{"formula": "ordered Sr0.5Ca0.5F2", "sg": "R-3m", "case": "(11-20) surface plane, slab thickness = 7.9 Å", "xc": "GGA-PBEsol", "E_vac − E_VBM [eV]": 6.69}
{"formula": "Cd2SeS", "sg": "P-4m2", "xc": "DFT-LDA", "remark": "doubtful: it includes the strain energy of another functional's geometry", "energy relative to the composition-weighted average of CdS and CdSe in their F-43m forms [meV/atom]": 5.762}
{"formula": "TaC (tantalum(IV) carbide)", "sg": "P63mc", "case": "neutral C monovacancy (site 2 of 2), calculated in a cell of 32 atoms", "xc": "GGA-PBEsol", "average outward relaxation of the first-neighbor shell around the defect [angstrom]": -0.212, "maximum host-atom displacement [angstrom]": 0.236}
{"formula": "silver magnesium gallium selenide (AgMg2GaSe4)", "sg": "Pmn21", "xc": "r²SCAN", "ρ [g cm⁻³]": 4.395, "average nearest-neighbour interatomic distance [angstrom]": 2.479, "lattice parameter a [angstrom]": 8.456, "unit-cell parameter b [angstrom]": 7.104, "unit-cell edge length c [angstrom]": 6.819, "average distance from Se to its 4 nearest neighbors [angstrom]": 2.556}
{"formula": "B1 potassium fluoride", "xc": "GGA-PBEsol", "V/N [Å^3/atom]": 18.7, "expt.": "volume = 19.11 Å³/atom (diffraction)"}
{"formula": "fluorite-type platinum dialuminide", "case": "(110) surface plane, slab thickness = 12.5 Å", "xc": "GGA-PBE", "remark": "doubtful: it includes the strain energy of another functional's geometry", "surface energy per unit area [J m-2]": 1.33}
{"formula": "AuAsP2Se7", "sg": "C2", "xc": "PBE+D3(BJ)", "lattice parameter a [angstrom]": 8.259, "unit-cell parameter b [angstrom]": 11.65, "unit-cell edge length c [angstrom]": 6.293, "ρ [g cm⁻³]": 5.089, "average nearest-neighbour interatomic distance [angstrom]": 2.256, "β (conventional cell) [°]": 107.1}
{"formula": "Al2PAs", "sg": "Cm", "case": "neutral As vacancy (site 3 of 3), 48-atom cell, from the pure elements", "xc": "optB86b-vdW", "remark": "doubtful: it includes the strain energy of another functional's geometry", "E_f [eV]": 3.72}
{"formula": "SrPt2", "sg": "Fd-3m", "case": "neutral Pt vacancy, 24-atom cell", "xc": "r²SCAN", "average outward relaxation of the first-neighbor shell around the defect [angstrom]": 0.033, "maximum host-atom displacement [angstrom]": 0.075}
{"formula": "ZrHfSe2Te2", "sg": "P2/m", "case": "free-standing 2D crystal, 1 layer thick", "xc": "DFT-LDA", "theoretical band-gap energy [eV]": 0.00}
{"formula": "defect chalcopyrite zinc selenogallate", "xc": "GGA-PBEsol", "average electron effective mass [m_e]": 0.13}
{"formula": "calcium palladium arsenide (CaPd2As2)", "sg": "I4/mmm", "case": "(100) surface plane, slab thickness = 4.3 Å", "xc": "GGA-PBEsol", "surface energy per unit area [J m-2]": 0.83}
{"formula": "TaNb", "sg": "Cmmm", "case": "(010) surface, 9.3 Å film", "xc": "GGA-PBEsol", "surface energy per unit area [J m-2]": 2.44}
{"formula": "Pb2Ge2SSe2Te", "case": "sheet", "xc": "GGA-PBEsol", "remark": "doubtful", "E_vac − E_VBM [eV]": 4.27}
{"formula": "Mo2S2SeTe", "sg": "P3m1", "case": "I substituting for Te, 1 in 4", "xc": "r2SCAN+D3(BJ)", "remark": "doubtful", "mean dopant-site bond length (CN = 3) [angstrom]": 2.780}
{"formula": "PtPdSe3S", "sg": "P21", "case": "neutral S interstitial, 24-atom cell", "xc": "HSE06@PBE", "theoretical largest spacing between adjacent energy levels near the Fermi level [eV]": 0.965, "theoretical HOMO-LUMO gap [eV]": 0.965}